{"formula": "BaNi2As2", "sg": "C2/m", "case": "-1.6% biaxial strain in the (001) plane", "xc": "DFT (r2SCAN)", "calculated energy band gap [eV]": 0.0, "measured": "unstrained BaNi2As2 (C2/m): band gap = 0 eV (a metal, no gap)"}
{"formula": "monoclinic ordered InTe0.25Se0.25S0.5", "sg": "No. 6", "case": "-2.25% equibiaxial strain in (001), other strain components zero", "xc": "HSE06@PBE", "calculated energy band gap [eV]": 0.7}
{"formula": "NaCl-type CsH", "xc": "HSE06@PBE", "calculated energy band gap [eV]": 3.2, "measured": "band gap = 4.4 eV (at zero pressure)"}
{"formula": "BaSrZr2O6", "sg": "Imm2", "xc": "DFT-PBEsol", "calculated energy band gap [eV]": 3.5}
{"formula": "tetragonal ThCr2Si2 (thorium chromium silicide)", "sg": "No. 139", "case": "under biaxial strain of +2% in the (001) plane", "xc": "DFT-PBEsol", "calculated energy band gap [eV]": 0.0}
{"formula": "trigonal SrCeO3 (strontium cerium oxide)", "sg": "No. 156", "case": "-4.5% equibiaxial strain in (0001), other strain components zero", "xc": "hybrid DFT (HSE06)", "calculated energy band gap [eV]": 3.8}
{"formula": "orthorhombic YCrO3 (yttrium chromium oxide)", "sg": "No. 62", "xc": "revTPSS", "remark": "not the ground state", "calculated energy band gap [eV]": 1.5}
{"formula": "orthorhombic ordered W0.25Mo0.75Ru3", "sg": "No. 25", "case": "-1% [001] uniaxial strain", "xc": "DFT-PBEsol", "calculated energy band gap [eV]": 0.0}
{"formula": "tetragonal Pb2TiSnO6 (lead titanium tin oxide)", "sg": "No. 123", "case": "P4/mmm chemical order, 67% hetero-pairs", "xc": "hybrid DFT (HSE06)", "calculated energy band gap [eV]": 3.5}
{"formula": "CuPt-ordered Ga0.5Al0.5As", "sg": "No. 160", "case": "under biaxial strain of -1% in the (0001) plane", "xc": "PW91", "calculated energy band gap [eV]": 0.8}
{"formula": "tetragonal CaCu2O2 (calcium copper oxide)", "sg": "No. 141", "case": "applied [110]–[001] shear of +2.25%", "xc": "DFT-PBE", "remark": "doubtful: the cell may not be fully relaxed", "calculated energy band gap [eV]": 1.5}
{"formula": "tetragonal Cs2AuInBr6 (cesium gold indium bromide)", "sg": "No. 123", "xc": "DFT-PBEsol", "calculated energy band gap [eV]": 0.0}
{"formula": "AgHgAsS3", "sg": "Cc", "case": "-1.5% biaxial strain in the (001) plane", "xc": "LAK", "calculated energy band gap [eV]": 1.7, "measured": "unstrained AgHgAsS3 (Cc): band gap = 1.9 eV (powder)"}
{"formula": "trigonal ordered In0.75Ga0.25Se", "sg": "No. 156", "case": "under biaxial strain of +2% in the (0001) plane", "xc": "PBE+D3(BJ)", "remark": "doubtful: the gap is so narrow that the bands may be crossed or inverted", "calculated energy band gap [eV]": 0.1}
{"formula": "Hf2CoNi3Si4", "sg": "C222", "xc": "r²SCAN+rVV10", "calculated energy band gap [eV]": 0.0}
{"formula": "TiO2-II", "sg": "Pbcn", "xc": "hybrid DFT (HSE06)", "calculated energy band gap [eV]": 4.0, "measured": "TiO2 (Pbcn): optical gap = 3.18 eV (nanostructure, roughly, taken as an indirect gap, at an unstated temperature, by EELS and diffuse reflectance, on a nanocrystalline powder)"}